Calculated properties

* O'3-NiNaO2 [C2/m, no. 12]: DFT-HSE06 (remark: not the ground state) maximum local spin moment 0.930 Bohr magnetons; vs experimental value: ordered moment = 1 μB (monoclinic Jahn-Teller distorted layered structure, powder, for Ni, neutron diffraction)
* Li7Co3Mn2O12 [C2/m]: PBE+U maximum local spin moment 3.070 Bohr magnetons
* FeCr2InO4Cl4, freestanding sheet: DFT-PBE (remark: not the ground state) maximum local spin moment 3.667 Bohr magnetons
* monoclinic Zr2NiLiF11 [C2/m, no. 12]: PBE+U maximum local spin moment 1.860 Bohr magnetons
* Y6Co2Sn [Immm]: DFT-PBE maximum local spin moment 0.000 Bohr magnetons
* rhombohedral Co7AgO8 [R-3m, no. 166], +1.5% [0001] uniaxial strain: DFT-PBE maximum local spin moment 2.434 Bohr magnetons, energy difference ΔE with respect to the unstrained lattice 0.598 meV per atom, uniaxial stress σ (positive in tension) 1.280 GPa
* tetragonal RuHfBa2O6 [P4/mmm, no. 123], +0.8% biaxial strain parallel to (001): HSE03 (remark: not the ground state; doubtful: the k-mesh, or the interpolation on it, may be too coarse) maximum local spin moment 1.575 Bohr magnetons
* orthorhombic Mn7Y2Ba4O15 [Cmmm, no. 65]: PBE+U maximum local spin moment 4.410 Bohr magnetons
* K2Cr8O17 [C2/m]: PBE+U maximum local spin moment 2.560 Bohr magnetons
* monoclinic MnCdLiF6 [C2/c, no. 15]: PBE+U maximum local spin moment 3.830 Bohr magnetons
* rhombohedral Mn2IrBa3O9 [R3m, no. 160], -3% biaxial strain parallel to (0001): RPBE maximum local spin moment 2.502 Bohr magnetons
* tetragonal MnCaF4 [I4/mcm, no. 140]: DFT-PBE maximum local spin moment 4.151 Bohr magnetons